Computed values

DFT (PBEsol) gives a neutral Zr vacancy (site 1 of 2) in Zr3TiN4 in I4/mmm (32-atom cell, from the pure elements) a formation energy of 3.84 eV.

PET-OMat-S (machine-learned potential) predicts that the (010) surface of MgCoAs in Pnma (3.9 Å film) has a surface energy of 0.90 J/m².

As measured, bulk Te (hexagonal, P3121) has a band gap of 0.33 eV. HSE06 hybrid DFT predicts that the (010) surface of Te in P212121 (17.0 Å film) (remark: doubtful) has a calculated smallest direct gap of 1.097 eV.

MACE-MPA-0 (machine-learned potential) gives the (111) surface of Cu3Au-type MnPd3 (8.9 Å film) a surface energy of 1.39 J/m².

r2SCAN meta-GGA gives the H_{i}^{0} defect in Cs2CuMnCl6 in I4/mmm (30-atom cell) a net spin moment of the cell of 13 μB and a largest spin moment on one atom of 4.365 μB.

DFT-LDA predicts that a two-dimensional (2D) nanosheet of Sn2Mo2S5Se3 in Cm (1 layer) (remark: doubtful) has an ionization energy of 5.65 eV.

DFT (PBEsol) gives the v_{Al}^{0} defect (next to 1 Ag, 6 Al and 4 Ni) in Ni2AgCuAl6 in P3m1 (40-atom cell, from the pure elements) a formation energy of 2.11 eV.

HSE06 hybrid DFT gives MgCd3Zn2Te4S2 in Cm an energy of mixing from MgCd3Zn2S6 and MgCd3Zn2Te6 in the Cm structure of 33.67 meV/atom.

BEEF-vdW predicts that the Pb_{In} defect (site 2 of 2) in Pd12AuIn3 in P4/mmm (1 in 6) has a density of states within about 0.4 eV of the Fermi level of 0.844 states/eV per atom.

As measured, BaPdI4O12 (P1) has a band gap of 1.97 eV (UV-vis diffuse reflectance). HSE06 hybrid DFT predicts that BaPdI4O12 in P1 has a calculated widest gap near the Fermi level of 3.938 eV and a calculated gap between filled and empty levels of 3.938 eV.

r2SCAN meta-GGA predicts that a (100) surface slab of Cs3Rb2I5 (about 8 Å thick ({211} on the underlying cubic axes)) has an electron affinity of 1.51 eV.

r2SCAN meta-GGA gives the Se_{P} defect in CrCoP in Pnma (1 in 8) a density of states within about 0.4 eV of the Fermi level of 0.832 states/eV per atom, a spin polarisation near the Fermi level of 34.62 %, a net spin moment of the cell of 20.96 μB and a largest spin moment on one atom of 2.596 μB.

DFT (PBEsol) gives the (10-10) surface of D019 WIr3 in P63/mmc (14.3 Å film) (remark: doubtful) a density of states within about 0.2 eV of the Fermi level of 0.719 states/eV per atom.

r2SCAN meta-GGA predicts that S substituting for N (site 3 of 7) in YSc5InN7 in Cm (1 in 28) has a substitution energy of 0.79 eV.

r2SCAN meta-GGA predicts that Ir12NiRu3 in Immm has a density of 19.84 g/cm³, a mean distance to the nearest neighbour of 2.685 Å, a lattice constant a of 5.404 Å, a lattice constant b of 7.632 Å, a lattice constant c of 10.83 Å and a mean distance from Ni to its 12 nearest neighbours of 2.705 Å.

HSE06 hybrid DFT gives Ta5MoMn2Ga4C4 in Cm (far pair) a density of states within about 0.4 eV of the Fermi level of 0.262 states/eV per atom, a spin polarisation near the Fermi level of -16.04 %, a net spin moment of the cell of 10.79 μB and a largest spin moment on one atom of 3.101 μB.

r2SCAN meta-GGA predicts that V substituting for Ta in TaTe4 in P4/mcc (1 in 8) (remark: doubtful: the moment doesn't fit the electron count, so bands are partly filled on this k-mesh) has a calculated gap between filled and empty levels of 0.000 eV.

PBEsol+DMFT predicts that the (100) surface of TiPdAu2 in Pmmn (4.7 Å film) has a largest lasting moment of a d shell in the paramagnet of 0.314 μB, a largest instantaneous moment of a d shell of 1.670 μB and a mass enhancement of the quasiparticles of 1.264.

r2SCAN meta-GGA predicts that the v_{Rb}^{0} defect (8-fold site) in Rb3AlF6 in I4/m (30-atom cell, from the pure elements) (remark: doubtful: it includes the strain energy of another functional's geometry) has a formation energy of 6.91 eV.

HSEsol gives the v_{P}^{0} defect (site 1 of 2) in In3Ga3P2Sb4 in Cm (36-atom cell) a density of states within about 0.4 eV of the Fermi level of 0.194 states/eV per atom.

HSE06 hybrid DFT predicts that the Tl_{i}^{0} defect in cubic perovskite MgTlF3 (40-atom cell) (remark: doubtful) has a net spin moment of the cell of 0.000 μB and a largest spin moment on one atom of 0.000 μB.

DFT (PBEsol) predicts that the Zn_{Cu} defect (9-fold site) in Sc3Cu4Sn2 in P31m (1 in 12) has a density of states within about 0.4 eV of the Fermi level of 0.558 states/eV per atom.

HSEsol predicts that a (010) surface slab of Cu2SiS3 (about 11 Å thick (on the ordered crystal's own axes), with O for the outermost S) has a calculated smallest direct gap of 1.385 eV.

r2SCAN meta-GGA predicts that the (001) surface of ZrIr in Cmcm (4.3 Å film) has a surface energy of 1.92 J/m².